Calculated properties

intermetallic NiSn in P6₃/mmc by r2SCAN meta-GGA => a-axis lattice constant 3.946 angstrom, cell parameter along the c axis 5.043 angstrom, ρ 8.663 g/cc, average distance from each atom to its closest neighbor 2.563 angstrom, minimum distance from Sn to its nearest neighbors 2.604 angstrom, longest Sn–X distance (X = first-shell neighbor) 2.604 angstrom; vs observed: a = 4.05, c = 5.12 Å (NiAs type)
In₅As₄Sb in R3m, at 2 GPa by r2SCAN meta-GGA => a-axis lattice constant 4.335 angstrom, cell parameter along the c axis 53.12 angstrom, ρ 5.738 g/cc, average distance from each atom to its closest neighbor 2.631 angstrom, minimum distance from As to its nearest neighbors 2.607 angstrom, longest As–X distance (X = first-shell neighbor) 2.639 angstrom
magnesium zinc cadmium telluride (Mg₂ZnCdTe₄) in Pm by r2SCAN meta-GGA => a-axis lattice constant 7.419 angstrom, unit cell dimension b 4.511 angstrom, cell parameter along the c axis 7.844 angstrom, ρ 4.660 g/cc, average distance from each atom to its closest neighbor 2.731 angstrom, interaxial angle β in the conventional cell 90.08 deg
mercury indium aluminum chloride (Hg₂InAlCl₄) in Cm by DFT (PBEsol) => a-axis lattice constant 6.020 angstrom, unit cell dimension b 12.80 angstrom, cell parameter along the c axis 6.281 angstrom, ρ 4.748 g/cc, average distance from each atom to its closest neighbor 2.496 angstrom, interaxial angle β in the conventional cell 98.23 deg
nickel gallium arsenide (Ni₅GaAs) in P4/mmm by r2SCAN meta-GGA => a-axis lattice constant 3.628 angstrom, cell parameter along the c axis 6.329 angstrom, ρ 8.732 g/cc, average distance from each atom to its closest neighbor 2.371 angstrom
Al4N2AsSb in Pmm2 by r2SCAN meta-GGA => a-axis lattice constant 3.173 angstrom, unit cell dimension b 7.560 angstrom, cell parameter along the c axis 5.536 angstrom, ρ 4.159 g/cc, average distance from each atom to its closest neighbor 2.087 angstrom, mean Al–neighbor distance (2 nearest neighbors) 1.964 angstrom
intermetallic YZrPd₂ in Amm2 by r2SCAN meta-GGA => a-axis lattice constant 4.509 angstrom, unit cell dimension b 3.535 angstrom, cell parameter along the c axis 10.29 angstrom, ρ 7.957 g/cc, average distance from each atom to its closest neighbor 2.815 angstrom
Hf₂TiS₅Se in Cm by r2SCAN+rVV10 => a-axis lattice constant 13.28 angstrom, unit cell dimension b 3.585 angstrom, cell parameter along the c axis 8.615 angstrom, ρ 5.429 g/cc, average distance from each atom to its closest neighbor 2.497 angstrom, interaxial angle β in the conventional cell 106.1 deg
Mg₃BN₃ in P4/mmm, +2% biaxial strain in the (001) plane by r2SCAN meta-GGA => a-axis lattice constant 3.139 angstrom, cell parameter along the c axis 7.790 angstrom, ρ 2.721 g/cc, average distance from each atom to its closest neighbor 1.750 angstrom, minimum distance from B to its nearest neighbors 1.342 angstrom, longest B–X distance (X = first-shell neighbor) 1.342 angstrom; vs observed: Mg3BN3 (hexagonal, Mg3BN3(I), low-pressure phase, P63/mmc): density = 2.39 g/cm³
Ca₂PF in Pmmn, +2% biaxial strain in the (001) plane by HSE06 hybrid DFT => a-axis lattice constant 3.966 angstrom, unit cell dimension b 4.364 angstrom, cell parameter along the c axis 10.10 angstrom, ρ 2.472 g/cc, average distance from each atom to its closest neighbor 2.619 angstrom, minimum distance from F to its nearest neighbors 2.332 angstrom
indium gold iodide (InAuI₂) in C2/m, -0.5% uniaxial strain along [100] by r2SCAN meta-GGA => a-axis lattice constant 10.60 angstrom, unit cell dimension b 6.167 angstrom, cell parameter along the c axis 5.869 angstrom, ρ 5.835 g/cc, average distance from each atom to its closest neighbor 2.683 angstrom, minimum distance from Au to its nearest neighbors 2.599 angstrom
CoNi2Ga3 in P4/mmm, at 6 GPa by r2SCAN meta-GGA => a-axis lattice constant 2.787 angstrom, cell parameter along the c axis 8.831 angstrom, ρ 9.330 g/cc, average distance from each atom to its closest neighbor 2.455 angstrom, minimum distance from Co to its nearest neighbors 2.449 angstrom, longest Co–X distance (X = first-shell neighbor) 2.449 angstrom
intermetallic LaAuInGa₂ in Imm2 by r2SCAN meta-GGA => a-axis lattice constant 4.389 angstrom, unit cell dimension b 4.501 angstrom, cell parameter along the c axis 11.21 angstrom, ρ 8.849 g/cc, average distance from each atom to its closest neighbor 2.723 angstrom
sodium yttrium sulfide (NaYS₂) in R3m by r2SCAN meta-GGA => a-axis lattice constant 3.941 angstrom, cell parameter along the c axis 20.68 angstrom, ρ 3.152 g/cc, average distance from each atom to its closest neighbor 2.787 angstrom
intermetallic Hf₂Mn₃Ga in R3̄m, +1% biaxial strain in the (0001) plane by r2SCAN meta-GGA => a-axis lattice constant 4.927 angstrom, cell parameter along the c axis 12.40 angstrom, ρ 11.30 g/cc, average distance from each atom to its closest neighbor 2.609 angstrom, minimum distance from Hf to its nearest neighbors 2.876 angstrom, longest Hf–X distance (X = first-shell neighbor) 3.074 angstrom
Cs₂HgClBr₃ in Immm, +1% biaxial strain in the (100) plane by r2SCAN meta-GGA => a-axis lattice constant 5.482 angstrom, unit cell dimension b 5.670 angstrom, cell parameter along the c axis 17.73 angstrom, ρ 4.469 g/cc, average distance from each atom to its closest neighbor 3.015 angstrom, minimum distance from Cl to its nearest neighbors 2.741 angstrom
magnesium mercury selenide (MgHgSe₂) in P4̄m2, +2.4% biaxial strain in the (001) plane by r2SCAN meta-GGA => a-axis lattice constant 4.419 angstrom, cell parameter along the c axis 5.757 angstrom, ρ 5.655 g/cc, average distance from each atom to its closest neighbor 2.612 angstrom, minimum distance from Se to its nearest neighbors 2.585 angstrom, longest Se–X distance (X = first-shell neighbor) 2.691 angstrom
MgSnBr6 in R-3, -3% biaxial strain in the (0001) plane by r2SCAN meta-GGA => a-axis lattice constant 6.450 angstrom, cell parameter along the c axis 18.46 angstrom, ρ 4.662 g/cc, average distance from each atom to its closest neighbor 2.638 angstrom, minimum distance from Sn to its nearest neighbors 2.632 angstrom, longest Sn–X distance (X = first-shell neighbor) 2.632 angstrom
Pt2Mo-type VNi₂, +0.8% biaxial strain in the (010) plane by r2SCAN meta-GGA => a-axis lattice constant 2.523 angstrom, unit cell dimension b 3.492 angstrom, cell parameter along the c axis 7.597 angstrom, ρ 8.352 g/cc, average distance from each atom to its closest neighbor 2.495 angstrom, minimum distance from Ni to its nearest neighbors 2.491 angstrom; vs observed: VNi2 (Immm): a = 2.559, b = 3.549, c = 7.641 Å (diffraction, on the paper's own axes)
W₃Se₂Te₄ in P6̄m2, -1.6% uniaxial strain along [0001] by r2SCAN+rVV10 => a-axis lattice constant 3.455 angstrom, cell parameter along the c axis 21.19 angstrom, ρ 9.248 g/cc, average distance from each atom to its closest neighbor 2.660 angstrom, minimum distance from Te to its nearest neighbors 2.707 angstrom, longest Te–X distance (X = first-shell neighbor) 2.707 angstrom
Sn2GeSi2 in R-3m by r2SCAN meta-GGA => a-axis lattice constant 4.182 angstrom, cell parameter along the c axis 51.92 angstrom, ρ 4.640 g/cc, average distance from each atom to its closest neighbor 2.499 angstrom
Cs3Au2Br in Immm, at 4 GPa by r2SCAN meta-GGA => a-axis lattice constant 3.897 angstrom, unit cell dimension b 6.730 angstrom, cell parameter along the c axis 16.84 angstrom, ρ 6.564 g/cc, average distance from each atom to its closest neighbor 3.365 angstrom, minimum distance from Br to its nearest neighbors 3.365 angstrom
PbSnSSe in R3m, +1.6% biaxial strain in the (0001) plane by r2SCAN meta-GGA => a-axis lattice constant 4.304 angstrom, cell parameter along the c axis 40.92 angstrom, ρ 6.632 g/cc, average distance from each atom to its closest neighbor 2.994 angstrom, minimum distance from Se to its nearest neighbors 3.019 angstrom, longest Se–X distance (X = first-shell neighbor) 3.082 angstrom
beta-Al₂TiO₅ in Cmcm by r2SCAN meta-GGA => a-axis lattice constant 3.592 angstrom, unit cell dimension b 9.347 angstrom, cell parameter along the c axis 9.671 angstrom, ρ 3.720 g/cc, average distance from each atom to its closest neighbor 1.849 angstrom; vs observed: a = 3.6 Å (pseudobrookite, Cmcm setting, single-crystal X-ray diffraction, on the paper's own axes), density = 3.7 g/cm³
Ge₂N₂O in Cmc2₁, -2% uniaxial strain along [010] by r2SCAN meta-GGA => a-axis lattice constant 9.371 angstrom, unit cell dimension b 5.659 angstrom, cell parameter along the c axis 5.126 angstrom, ρ 4.625 g/cc, average distance from each atom to its closest neighbor 1.784 angstrom, minimum distance from N to its nearest neighbors 1.822 angstrom; vs observed: Ge2N2O (Cmc21): a = 9.312, b = 5.755, c = 5.105 Å (time-of-flight neutron diffraction, on the paper's own axes)
RbCd₄P₂As in R3̄m, +0.5% biaxial strain in the (0001) plane by r2SCAN meta-GGA => a-axis lattice constant 4.429 angstrom, cell parameter along the c axis 37.01 angstrom, ρ 5.324 g/cc, average distance from each atom to its closest neighbor 2.729 angstrom, minimum distance from P to its nearest neighbors 2.577 angstrom, longest P–X distance (X = first-shell neighbor) 2.596 angstrom
barium tin lead oxide (Ba₂SnPbO₆) in C2/m, -1% uniaxial strain along [100] by HSE06 hybrid DFT => a-axis lattice constant 10.16 angstrom, unit cell dimension b 5.939 angstrom, cell parameter along the c axis 5.947 angstrom, ρ 7.877 g/cc, average distance from each atom to its closest neighbor 2.200 angstrom, minimum distance from Ba to its nearest neighbors 2.723 angstrom
α-B, +1.2% biaxial strain in the (0001) plane by r2SCAN meta-GGA => a-axis lattice constant 4.958 angstrom, cell parameter along the c axis 12.49 angstrom, ρ 2.430 g/cc, average distance from each atom to its closest neighbor 1.727 angstrom, minimum distance from B to its nearest neighbors 1.671 angstrom, longest B–X distance (X = first-shell neighbor) 2.055 angstrom; vs observed: unstrained B (alpha-rhombohedral, R-3m): a = 4.907, c = 12.559 Å; unstrained B (β, R-3m): density = 2.34 g/cm³ (single crystal, 293 K)
MgAlGaSnAs₄ in I4̄, at 2 GPa by HSE06 hybrid DFT => a-axis lattice constant 5.796 angstrom, cell parameter along the c axis 11.64 angstrom, ρ 4.583 g/cc, average distance from each atom to its closest neighbor 2.485 angstrom, minimum distance from Sn to its nearest neighbors 2.585 angstrom, longest Sn–X distance (X = first-shell neighbor) 2.585 angstrom
lithium indium phosphide (LiInP) in P3̄m1 by r2SCAN meta-GGA => a-axis lattice constant 4.070 angstrom, cell parameter along the c axis 8.755 angstrom, ρ 4.039 g/cc, average distance from each atom to its closest neighbor 2.576 angstrom
beryllium cadmium telluride (Be₄CdTe₅) in I4̄m2, +0.8% uniaxial strain along [001] by HSE06 hybrid DFT => a-axis lattice constant 4.064 angstrom, cell parameter along the c axis 29.87 angstrom, ρ 5.293 g/cc, average distance from each atom to its closest neighbor 2.491 angstrom, minimum distance from Be to its nearest neighbors 2.448 angstrom, longest Be–X distance (X = first-shell neighbor) 2.468 angstrom
K₂NbO₃F in I4mm by HSE06 hybrid DFT => a-axis lattice constant 3.947 angstrom, cell parameter along the c axis 13.83 angstrom, ρ 3.671 g/cc, average distance from each atom to its closest neighbor 2.181 angstrom